First-principles data

## Mg2CdZnTe4 (P3m1)
r2SCAN results
computed energy band gap: 1.7 eV

## AuCuSn2 (R-3), -1% biaxial strain in the (0001) plane
LDA results
cell parameter a: 7.191 Å
cell parameter along the c axis: 15.84 Å
mass per unit volume: 10.49 g/cm3
⟨d$_{NN}$⟩: 2.611 Å
minimum first-shell distance around Sn: 2.603 Å
longest Sn–X distance (X = first-shell neighbor): 2.871 Å

## V2H (I41/amd), +2% biaxial strain in the (100) plane, other dimensions held
PBE results
DOS near E$_F$ (about ±0.4 eV): 0.756 states/eV per atom
E$_{strain}$: 10.00 meV atom⁻¹
mean in-plane stress σ$_∥$ (positive = tensile): 8.180 GPa

## β-tetraphosphorus pentasulfide, -0.75% uniaxial strain along [001]
r2SCAN+D3(BJ) results
remark: doubtful
conduction-band effective mass: 0.89 mₑ

## Si$_7$Ge$_3$Sn$_4$ (R3m, #160), at 1.5 GPa
r2SCAN results
cell parameter a: 4.057 Å
cell parameter along the c axis: 70.69 Å
mass per unit volume: 4.397 g/cm3
⟨d$_{NN}$⟩: 2.455 Å

## indium nitride (InN)
r2SCAN results
c$_{44}$: 50.94 GPa
Poisson's ratio ν$_H$ in the Hill approximation: 0.320
Vickers hardness predicted by an empirical model: 8.587 GPa
v$_L$ (polycrystal): 5.604 km s⁻¹
aggregate shear-wave velocity V$_S$: 2.884 km s⁻¹
Debye temperature from elastic wave velocities: 384.4 K
experiment: Vickers hardness 11.2 GPa, Debye temperature 660 K (wurtzite, calorimetric, calorimetry); InN (P63mc): C44 55 GPa (film, grazing-incidence inelastic x-ray scattering)

## Ge3Hf3N8 (P-6), -3% biaxial strain in the (0001) plane
r2SCAN results
remark: doubtful
E$_{strain}$: 21.91 meV atom⁻¹

## α-germanium telluride
PBEsol results
K$_0$: 44 GPa
experiment: bulk modulus 49.9 GPa

## Mn$_2$PdCdSb$_2$ (R3m, #160)
PBEsol results
remark: not the ground state
formation energy per atom: 0.2 eV atom⁻¹

## CrTiCN (R3m, #160), -3% biaxial strain in the (0001) plane
LDA results
DOS near E$_F$ (about ±0.2 eV): 0.656 states/eV per atom
Fermi velocity averaged over the Fermi surface: 2.399 10⁵ m/s

## NbVSiGe (Pmm2, #25), at 10 GPa
BLYP results
DOS near E$_F$ (about ±0.2 eV): 0.461 states/eV per atom

## Bi$_2$RuTiO$_6$ (R$\bar{3}$, #148)
WC results
remark: doubtful: the gap is so narrow that the bands may be inverted
conduction-band effective mass: 0.26 mₑ

## lanthanum aluminate (LaAlO$_3$) (I4/mcm, #140), +2% uniaxial strain along [001]
PET-MAD-S 1.6 (machine-learned potential) results
atomic volume: 11 Å^3/atom
experiment: unstrained LaAlO3 (Pm-3m): volume 11.08 Å³/atom (diffraction)

## AlNbAs$_2$Br$_2$ (P2/m, #10)
LDA results
DOS near E$_F$ (about ±0.2 eV): 0.519 states/eV per atom

## Sr$_2$TiNbO$_6$ (P4/mmm, #123), -3% biaxial strain in the (001) plane, other dimensions held
MACE-MPA-0 (machine-learned potential) results
E$_{strain}$: 34.66 meV atom⁻¹
mean in-plane stress σ$_∥$ (positive = tensile): -15.63 GPa

## cadmium telluride (CdTe) (P6$_4$22, #181), -1% uniaxial strain along [0001]
Stillinger-Weber (force field) results
E$_{strain}$: 0.257 meV atom⁻¹
axial stress under uniaxial loading (tensile positive): -0.249 GPa

## wurtzite indium arsenide
GFN1-xTB (tight binding) results
Voigt–Reuss–Hill shear modulus: 14.82 GPa
E$_{Hill}$: 40.66 GPa
c$_{11}$: 73.82 GPa
c$_{12}$: 44.13 GPa
c$_{13}$: 37.91 GPa
c$_{33}$: 90.70 GPa
experiment: InAs (F-43m): shear modulus 28 GPa, Young's modulus 76 GPa (polycrystal)

## AuCu2I3 (P3m1), +2.4% uniaxial strain along [11-20]
PBEsol results
atomic volume: 29 Å^3/atom

## Pb$_2$CuH$_6$ (I4/mmm, #139)
r2SCAN results
formation energy per atom: 0.4 eV atom⁻¹

## In$_2$Au$_2$O$_3$S$_3$ (C2, #5)
HSE06@PBE results
computed direct gap E$_g$,dir: 1.584 eV

## β-indium monoselenide (P6$_3$/mmc, #194), at 1.5 GPa
PBE+D4 results
frequency of the lowest Γ-point optical mode (negative values denote imaginary frequencies): 19.03 cm⁻¹

## Li2Mn3SbO8 (P31c)
PBE+U results
max. atomic spin moment m$_s$: 3.890 Bohr magnetons

## Sn$_2$SeTe, ultrathin sheet
PBE results
remark: doubtful: the k-points may have missed a band edge, or a crossing of bands
conduction-band effective mass: 0.10 mₑ

## Pd$_3$Al (Pm$\bar{3}$m, #221)
SevenNet-l3i5 (machine-learned potential) results
atomic volume: 15 Å^3/atom

## As3KZn4 (P4/mmm, no. 123)
SCAN results
remark: doubtful: it includes the strain energy of another functional's geometry
formation energy per atom: -0.3 eV atom⁻¹

## cesium strontium bromide (CsSrBr$_3$) (Pm$\bar{3}$m, #221), on the lattice of CsCaBr3
PBE results
computed direct gap E$_g$,dir: 4.666 eV

## SmHfSi (I4/mmm, #139), at 4 GPa
PBE results
DOS near E$_F$ (about ±0.2 eV): 2.933 states/eV per atom
spin polarisation near the Fermi level: 76.77 %
max. atomic spin moment m$_s$: 5.662 Bohr magnetons

## CdZnS$_2$ (P$\bar{3}$m1, #164)
rev-vdW-DF2 results
atomic volume: 22 Å^3/atom

## LaLuZr$_2$O$_7$ (Imma, #74)
r2SCAN0 results
computed direct gap E$_g$,dir: 5.762 eV

## Sn$_2$PbSeTe$_2$ (P$\bar{3}$m1, #164)
PET-OMAD-S (machine-learned potential) results
K$_0$: 44 GPa

## Ge2Sb2Te5 (Cm), +1.5% uniaxial strain along [001]
PBE results
E$_{strain}$: 1.119 meV atom⁻¹
axial stress under uniaxial loading (tensile positive): 0.731 GPa

## Sn2Ge3Si3 (R3m)
PET-OMAD-S (machine-learned potential) results
atomic volume: 24 Å^3/atom